Calculated properties

Al2Ta3Ti3C4 [P-3m1], ε_biax = +2.4% in the (0001) plane, all other strains zero by WC → density of states within about 0.4 eV of the Fermi level 0.321 states/eV per atom
BeZn3Se4 [R3m], on the lattice of BeZn3S4 by GGA-PBEsol → hole mass (harmonic mean over directions) 0.301 m_e
NiPdCoFe3 [P4mm] by PET-OMat-S (machine-learned potential) → volume 12.3 Å³/atom
Cu5Co3 [P2/m] by EAM (force field) (remark: without LO-TO splitting) → top optical phonon 298 cm-1
Bi3ScSe3Te3, sheet by GGA-PBE → mean distance to the nearest neighbour 2.866 Å, height between the outermost atoms 7.461 Å, lattice constant a 4.235 Å, lattice constant b 7.354 Å, mean distance from the Sc site to its 6 nearest neighbours 2.909 Å
BiSbSeTe2 [R3m] by PBE+D3(BJ) → energy of formation -0.25 eV/atom
Cu [Fm-3m] by GGA-PBEsol → volume 11.4 Å³/atom; vs expt.: volume = 11.81 Å³/atom (diffraction)
Pb2SnI6 [P-3m1], +3% biaxial strain in the (0001) plane, other dimensions held by rVV10 → energy relative to the unstrained cell 8.972 meV/atom, mean in-plane stress, positive in tension 1.051 GPa
TaGeSi [P4/mmm] by r²SCAN → density of states within about 0.2 eV of the Fermi level 0.249 states/eV per atom
Sn3S5Se, sheet by GGA-PBEsol → mean distance to the nearest neighbour 2.582 Å, height between the outermost atoms 3.125 Å, lattice constant a 3.673 Å, lattice constant b 19.07 Å, mean distance from the Sn site to its 6 nearest neighbours 2.593 Å
SnAgNaBaSe4 [C2], at a pressure of 2 GPa by r2SCAN+D3(BJ) (remark: without LO-TO splitting) → top optical phonon 250 cm-1
Al3Ga2YN6 [P3m1], (11-20) in-plane biaxial strain of +1% by PET-OMAD-S (machine-learned potential) → volume 12.0 Å³/atom
SnGe3Si2N8 [Imm2] by PET-OMat-S (machine-learned potential) → volume 10.2 Å³/atom
NbBiPb2O6 [Amm2] by GGA-PBEsol → energy of formation -1.66 eV/atom
PtCoRu2Si8 [R3m] by GGA-PBEsol → density of states within about 0.4 eV of the Fermi level 0.365 states/eV per atom
ZnMgO2 [P-6m2], under uniaxial strain of +1.6% in the [0001] direction, other dimensions fixed by GGA-PBEsol → mean distance to the nearest neighbour 2.006 Å, shortest distance from O to its first shell of neighbours 2.006 Å, longest distance from O to its first shell of neighbours 2.175 Å